| crystal | space group | system | theory | remark | result | experiment |
|---|---|---|---|---|---|---|
| dhcp elemental silver | - | neutral interstitial Ag (Ag$_\text{i}$), 36-atom supercell, referenced to the pure elements | WC | doubtful: it includes the strain energy of another functional's geometry | E$_f$ 4.58 eV | - |
| B20 nickel monosilicide(001) surface | - | 8.9 Å slab | PET-MAD-S 1.6 (machine-learned potential) | - | E$_{surf}$ 0.95 J m⁻² | - |
| GeSiO4 | Pmn21 | (100) surface, 4.2 Å film | rigid-ion Morse (force field) | - | E$_{surf}$ 2.67 J m⁻² | - |
| GaAlN2 | Pmn21 | (100) surface, 4.8 Å film | PET-OMat-S (machine-learned potential) | - | E$_{surf}$ 2.02 J m⁻² | - |
| Al$_3$In$_3$Se$_4$S$_2$ | - | two-dimensional structure | SCAN | - | calculated E$_{gap}$ 2.43 eV | - |
| Cr$_2$NCl(11-20) surface | P3m1 | 7.8 Å slab | DFT (PBEsol) | doubtful | near-Fermi-level density of states (DOS, window half-width ≈ 0.2 eV) 0.766 states/eV per atom | - |
| Fe$_2$AlB$_2$ MAB phase | - | C dopant on a B site (C$_\text{B}$), C doping level: 25% | r2SCAN meta-GGA | - | near-Fermi-level density of states (DOS, window half-width ≈ 0.4 eV) 0.271 states/eV per atom; spin polarization P close to the Fermi level -23.20 %; M$_{tot}$ per cell 5.96 μB; maximum local spin moment 1.602 μB | - |
| AlSb | F-43m | (110) surface, 8.8 Å film | r2SCAN meta-GGA | - | calculated minimum vertical band gap 1.578 eV | bulk AlSb (F-43m): smallest direct gap 2.22 eV (300 K) |
| Li-Zn compound LiZn$_3$ | P6$_3$/mmc | Ga dopant on a Li site (Ga$_\text{Li}$), 1 in every 6 substituted | rSCAN | - | near-Fermi-level density of states (DOS, window half-width ≈ 0.4 eV) 0.209 states/eV per atom | - |
| Li$_4$TaNb$_3$O$_{12}$ (lithium tantalum niobium oxide) | R3 | - | MACE-MPA-0+D3(BJ) (machine-learned potential) | - | bulk modulus B$_0$ 112 GPa | - |
| Fe-Co-Pt-Ni compound Fe$_2$Co$_3$PtNi$_2$ | Fmm2 | - | DFT (PBE) | - | magnetization M 1.44 Bohr magnetons per atom | - |
| CsMgCl3 | R-3m | - | revTPSS | - | calculated E$_{gap}$ 5.37 eV | CsMgCl3 (P63/mmc): band gap 8.5 eV |
| RuAl | P213 | (001) surface, 9.5 Å film | DFT-LDA | - | work function φ 4.75 eV | - |
| ordered LaIn$_{0.5}$Ga$_{5.5}$ | Cm | - | revPBE | doubtful: it includes the strain energy of another functional's geometry | E$_{form}$ -0.33 eV atom⁻¹ | - |
| InGaBi2 | P-4m2 | Zn substituting for Ga, 12.5% Zn | DFT-LDA | - | near-Fermi-level density of states (DOS, window half-width ≈ 0.4 eV) 0.394 states/eV per atom | - |
| Si$_4$Ge$_3$C | P-43m | P dopant on a Ge site (P$_\text{Ge}$), 1 in every 24 substituted | GFN1-xTB (tight binding) | - | near-Fermi-level density of states (DOS, window half-width ≈ 0.4 eV) 0.132 states/eV per atom | - |
| In$_2$ScAlAs$_4$ (indium scandium aluminum arsenide) | P3m1 | (11-20) face, 6.3 Å slab | PET-MAD-S 1.6 (machine-learned potential) | - | E$_{surf}$ 0.67 J m⁻² | - |
| TiSn$_3$S$_7$Se | Cm | Bi dopant on a Sn site (Bi$_\text{Sn}$) (next to 6 S), 1 in every 6 substituted | DFT (PBEsol) | - | substitution energy E$_{sub}$ 0.95 eV | - |
| LiHg3 | P63/mmc | Mg substituting for Li, under +1.2% of biaxial strain in the (0001) plane, 25% Mg | DFT (PBEsol) | - | unit-cell edge length a 6.318 Å; unit-cell parameter c 4.770 Å; doped-site bond distance d$_{avg}$, averaged over the 12 nearest neighbours 3.084 Å; ΔV$_{atom}$/V$_{atom}$ 1.220 % | - |
| Ni3Ga2Sb2 | C2/m | (110) surface, 3.6 Å film | DFT (PBE) | - | work function φ 4.39 eV | - |
| NbWTe3S | - | sheet | MACE-MPA-0 (machine-learned potential) | - | E$_{form}$ -0.42 eV atom⁻¹ | - |
| stannite Cu2HgGeS4 | I-42m | Ga substituting for Hg, 1 in 4 | r2SCAN meta-GGA | - | unit-cell edge length a 5.490 Å; unit-cell parameter c 10.48 Å; doped-site bond distance d$_{avg}$, averaged over the 4 nearest neighbours 2.340 Å; ΔV$_{atom}$/V$_{atom}$ -0.806 % | - |
| CuPt-ordered Ga$_{0.5}$Al$_{0.5}$As | R3m | - | HSE06 hybrid DFT | - | calculated E$_{gap}$ 1.49 eV | - |
| W-Pt compound WPt | P4/mmm | (110) face, 11.6 Å slab | DFT (PBE) | - | near-Fermi-level density of states (DOS, window half-width ≈ 0.2 eV) 0.899 states/eV per atom | - |
| GeSi$_2$ | Imm2 | neutral Ge-on-Si antisite (Ge$_\text{Si}$) (next to 4 Si), 30-atom host supercell | DFT-LDA | doubtful: the k-points may have missed a band edge, or a crossing of bands | calculated widest gap in the density of states around E$_F$ 0.547 eV; calculated energy gap between occupied and unoccupied states 0.547 eV | - |
| TaTiO$_4$ (tantalum titanium oxide) | Cmmm | - | DFT (PBE) | - | unit-cell edge length a 6.678 Å; lattice parameter b 6.815 Å; unit-cell parameter c 3.022 Å; calculated density 7.072 g cm⁻³; mean nearest-neighbour (NN) spacing 2.018 Å; minimum nearest-neighbour distance 2.011 Å | - |
| half-Heusler NbRuSb(110) surface | F-43m | 8.7 Å slab | HSE06@PBE | - | calculated minimum vertical band gap 0.610 eV | - |
| gallium monosulfide | R3m | two-dimensional structure, 2 monolayers | HSE06@PBE | - | calculated E$_{gap}$ 2.82 eV | GaS (3-layer polytype, R3m): band gap 2.53 eV (nanostructure, optical) |
| half-Heusler TiPtSn | F-43m | - | HSE06 hybrid DFT | - | calculated widest gap in the density of states around E$_F$ 1.314 eV; calculated energy gap between occupied and unoccupied states 1.314 eV | - |
| Sb$_4$AsTe$_4$Br | Cm | - | PBE+D3(BJ) | - | avg. interlayer spacing 9.873 Å | - |
| ZnAlGaP$_2$I$_2$ | - | two-dimensional structure | DFT (PBE) | - | mean nearest-neighbour (NN) spacing 2.408 Å; thickness t measured between outermost atomic centres 3.334 Å; unit-cell edge length a 5.636 Å; lattice parameter b 5.765 Å; average distance from Al to its 2 nearest neighbors 2.363 Å; average distance from Ga to its 2 nearest neighbors 2.343 Å | - |
| LaNi$_2$Si$_2$ (lanthanum nickel silicide) | I4/mmm | (100) face, 8.2 Å slab | DFT (PBEsol) | doubtful | near-Fermi-level density of states (DOS, window half-width ≈ 0.2 eV) 0.708 states/eV per atom | - |